First-principles data

Within HSE, the neutral S vacancy (site 3 of 3) in ordered CdS0.375Se0.625 (space group P3m1) (48-site supercell, all Δμ = 0 relative to the elemental phases) is found to have a defect formation enthalpy ΔHf of 3.14 eV.
Ge2Pt2Y (space group P4/nmm) was studied in r²SCAN, where its N(E) within ~0.2 eV of EF equals 0.492 states/eV per atom.
Within HSEsol, the (100) surface of K5AuI4 (space group I4/mmm) (9.8 Å film) is found to have a calculated energy band gap of 3.36 eV.
Fe incorporated on the Cu sublattice in Cu2NiSn4 (space group R-3m) (1 of 8 replaced) was studied in r²SCAN, where its N(E) within ~0.4 eV of EF equals 0.393 states/eV per atom, its spin polarisation in the vicinity of the Fermi level equals -3.35 %, its net μ_spin per cell equals 2.686 Bohr magnetons and its maximum spin magnetic moment on a single atom equals 2.612 Bohr magnetons.
The neutral Zn vacancy in a sheet of SeSnTeZn (36-atom host supercell) was studied in HSE (remark: doubtful), where its E_vac − E_VBM equals 6.20 eV.
Within vdW-DF-cx, In incorporated on the Cd sublattice (site 4 of 4) in Cd2S2TeZn (space group P3m1) (6.25% In substitution) (remark: doubtful: the moment doesn't fit the electron count, so bands are partly filled on this k-mesh) is found to have a calculated largest energy gap near the Fermi level of 0.213 eV and a calculated electronic gap between occupied and empty levels of 0.000 eV.
BiPt2Y2 (space group P4/mbm) was studied in r²SCAN, where its atomic volume equals 22.8 A^3/atom.
Zn incorporated on the Mn sublattice (site 2 of 2) in Al4CuMn3 (space group P4/mmm) (1 of 12 replaced) was studied in r²SCAN, where its N(E) within ~0.4 eV of EF equals 0.409 states/eV per atom, its spin polarisation in the vicinity of the Fermi level equals -20.88 %, its net μ_spin per cell equals 30.18 Bohr magnetons and its maximum spin magnetic moment on a single atom equals 3.068 Bohr magnetons.
Within r²SCAN, IrNiO6Sr3 (space group R-3c) is found to have a maximum spin magnetic moment on a single atom of 1.655 Bohr magnetons. When it is measured, the ordered moment is 1.5 μB (rhombohedral chain structure (K4CdCl6-type), for Ni, 2 K, neutron powder diffraction).
Within HSE, the neutral K self-interstitial in ordered Cs0.5K1.5AuSb (space group Pm) (32-atom host supercell) is found to have a calculated largest energy gap near the Fermi level of 1.250 eV and a calculated electronic gap between occupied and empty levels of 0.000 eV.
The (100) surface of AgCuAl2Te4 (space group I-42m) (9.1 Å film) was studied in HSE, where its calculated lowest direct band-gap energy E_dir equals 1.498 eV.
Pt7Si2Zr (space group I4/mmm) was studied in HSE (remark: doubtful: it includes the strain energy of another functional's geometry), where its formation energy equals -1.05 eV/atom.
C5HfTa4 (space group I4/m) was studied in GGA-PBEsol, where its single-crystal elastic constant C33 equals 752.2 GPa, its single-crystal elastic constant C44 equals 187.7 GPa, its Hill-averaged Poisson ratio equals 0.214, its isotropic aggregate VP equals 6.651 km s⁻¹, its polycrystalline shear wave velocity equals 4.012 km s⁻¹ and its θD from elastic constants equals 591.1 K.
ordered Ta0.5Nb1.5Ga (space group Amm2) was studied in PBEsol+DMFT, where its largest lasting magnetic moment of any d shell in the paramagnetic regime equals 0.152 Bohr magnetons, its largest instantaneous d-shell magnetic moment equals 1.738 Bohr magnetons and its quasiparticle mass renormalisation equals 1.090.
Within r2SCAN+SOC, a (110)-oriented ordered W0.5Mo0.5GeSi surface (space group P4/mmm) (t_film = 9.2 Å) (remark: doubtful: it includes the strain energy of another functional's geometry) is found to have a surface energy per unit area of 2.06 J/m^2.
Within HSE, the neutral Ca vacancy in Ba5Ca (space group Amm2) (36-atom host supercell) is found to have a N(E) within ~0.4 eV of EF of 1.374 states/eV per atom.
Within PET-OMat-S (machine-learned potential), a neutral Nb vacancy (8-fold site) in Ta3Nb4Fe (space group P4/mmm) (32-atom cell, from the pure elements) is found to have a defect formation enthalpy ΔHf of 2.95 eV.
Within MGGAC, a (001)-oriented CoGe surface (space group Pnma) (t_film = 12.1 Å) is found to have a calculated energy band gap of 0.00 eV. Measurements on bulk CoGe (P213) find a band gap of 0 eV (metallic, no gap).
The neutral Br vacancy in AsBr6Cs2Na (space group Fm-3m) (30-atom host supercell) was studied in B3LYP (remark: doubtful), where its calculated largest energy gap near the Fermi level equals 1.944 eV.
The neutral Zn vacancy (site 4 of 4) in MoTa3Zn8 (space group P3m1) (36-site supercell, all Δμ = 0 relative to the elemental phases) was studied in DFT-LDA (remark: doubtful: it includes the strain energy of another functional's geometry), where its defect formation enthalpy ΔHf equals 2.61 eV.
a (010)-oriented ordered In0.5Ga0.5S surface (space group P21/m) (t_film = 11.0 Å) was studied in GGA-PBEsol, where its surface energy per unit area equals 0.30 J/m^2.
Within r²SCAN, Si incorporated on the P sublattice in Mg3O14P2Pb3Te (space group P321) (1 of 4 replaced) is found to have a calculated largest energy gap near the Fermi level of 3.968 eV and a calculated electronic gap between occupied and empty levels of 0.000 eV. When undoped Mg3O14P2Pb3Te (trigonal, P321) is measured, the band gap is 4.96 eV.
Within GGA-PBEsol, the (110) surface of HfIrCuAl (space group F-43m) (4.4 Å film) is found to have a surface energy per unit area of 1.86 J/m^2.
C2N5V2W5 (space group P3m1) was studied in GGA-PBEsol, where its single-crystal elastic constant C33 equals 859.1 GPa, its single-crystal elastic constant C44 equals 207.9 GPa and its Hill-averaged Poisson ratio equals 0.238.
Zr2TiGaC (space group Cmcm) was studied in GGA-PBEsol, where its atomic volume equals 16.2 A^3/atom.
Cr2GeSe6V (space group R3) was studied in GGA-PBEsol, where its N(E) within ~0.4 eV of EF equals 0.462 states/eV per atom, its spin polarisation in the vicinity of the Fermi level equals 67.85 % and its maximum spin magnetic moment on a single atom equals 2.685 Bohr magnetons.
Sc6BSe5 (space group C2/m) was studied in r²SCAN, where its cell parameter a equals 6.618 angstrom, its unit cell dimension b equals 11.45 angstrom and its c-axis lattice parameter equals 6.596 angstrom.
Within r²SCAN, the neutral Tl vacancy (site 1 of 2) in Mg2Tl (space group P31m) (54-atom host supercell) is found to have an avg. 1NN radial relaxation around the defect (+ outward, − inward) of -0.209 angstrom and a greatest distance moved by any host atom of 0.396 angstrom.
Within PBEsol+D3(BJ), a (10-11)-oriented Bi2CaZn2 surface (space group P-3m1) (t_film = 10.4 Å) is found to have a calculated energy band gap of 0.20 eV.
Within DFT-LDA, a (110)-oriented InO3Ta surface (space group C2/m) (t_film = 12.5 Å) is found to have an E_vac − E_VBM of 5.94 eV.
A (10-11)-oriented slab of Ag2Pd7 (slab thickness ca. 11 Å, Miller indices {311} in the underlying cubic lattice, Li substitution at the outermost Ag positions) was studied in HSE, where its N(E) within ~0.2 eV of EF equals 0.729 states/eV per atom.
Within HSE, BaCaIrGa (space group R3m) is found to have a calculated energy band gap of 0.00 eV.